Calculated properties

| Crystal | Space group | System | Functional | Remark | Result | experiment |
|---|---|---|---|---|---|---|
| AuIn$_2$ | Pnma, No. 62 | +0.8% (100) biaxial strain | r2SCAN | - | lattice parameter along the a axis 7.450 Å; lattice constant b 4.208 Å; c-axis lattice parameter 8.687 Å; ρ 10.41 g/cm3; mean nearest-neighbour (NN) spacing 2.843 Å; shortest In–X distance (X in the first shell) 2.765 Å | unstrained AuIn2 (Fm-3m): density 10.3 g/cm³ |
| SnSi$_2$O$_4$ | Pmc2$_1$, No. 26 | - | MVS | - | computed band gap 0.00 eV | - |
| strontium yttrium tantalate | P2$_1$/c, No. 14 | at 4 GPa | PBEsol | - | electron effective mass 0.74 m₀ | - |
| C$_{12}$H$_{28}$NiP$_2$Se$_4$ | P2$_1$/c, No. 14 | at 3 GPa | r2SCAN | - | electron effective mass 2.33 m₀ | - |
| Ag3Cu2NiSn2 | R3m | at 8 GPa | PBEsol | - | DOS near E$_F$ (about ±0.2 eV) 0.307 states/eV per atom | - |
| Ag3CuS2 | I41/a | -0.8% biaxial strain in the (001) plane | PBEsol | - | atomic volume 17.9 Å³/atom | unstrained Ag3CuS2 (I41/amd): volume 18.41 Å³/atom (diffraction) |
| BiY$_2$FeO$_6$ | R3, No. 146 | - | HSE06 | not the ground state | E$_{form}$ -2.48 eV atom⁻¹ | - |
| Mg$_4$FeSTe$_4$ | I$\bar{4}$, No. 82 | - | PET-OMat-S (machine-learned potential) | - | elastic stiffness coefficient c$_{44}$ 19.26 GPa; Poisson's ratio (Voigt–Reuss–Hill average) 0.337; v$_L$ (polycrystal) 3.901 km s⁻¹; S-wave velocity of the polycrystalline material 1.933 km s⁻¹; Debye characteristic temperature from elastic data 206.2 K | - |
| C$_4$H$_{12}$F$_4$O$_2$Se$_2$Sn$_2$ | P$\bar{1}$, No. 2 | at 1.5 GPa | PET-OMat-S+D3(BJ) (machine-learned potential) | - | lowest Γ-point phonon frequency excluding acoustic modes (imaginary reported as negative) 54.99 cm^-1 | - |
| Sr$_5$Ca | P4/mmm, No. 123 | - | PBEsol | - | E$_{form}$ 0.01 eV atom⁻¹ | - |
| PtWS$_4$ | C2/m, No. 12 | - | r2SCAN | - | DOS near E$_F$ (about ±0.2 eV) 0.440 states/eV per atom | - |
| CsBiF$_4$ | C2, No. 5 | - | PBEsol | doubtful | reciprocal of the direction-averaged inverse hole effective mass 2.367 m₀ | - |
| BaFePtO6 | P-31c | - | MACE-MPA-0 (machine-learned potential) | - | lowest Γ-point phonon frequency excluding acoustic modes (imaginary reported as negative) 47.67 cm^-1 | - |
| AgMnTiS$_4$ | Imma, No. 74 | -3% (001) biaxial strain | r2SCAN | - | DOS near E$_F$ (about ±0.4 eV) 0.181 states/eV per atom; maximum site-projected spin moment 3.774 μ_B; E$_{strain}$ 8.517 meV per atom; average in-plane stress (tensile positive) -2.458 GPa | - |
| Mn$_3$B | Pnma, No. 62 | - | r2SCAN | - | E$_{form}$ -0.10 eV atom⁻¹ | - |
| Pd$_9$Pb$_2$Ge | P$\bar{3}$m1, No. 164 | - | r2SCAN | - | DOS near E$_F$ (about ±0.4 eV) 0.445 states/eV per atom | - |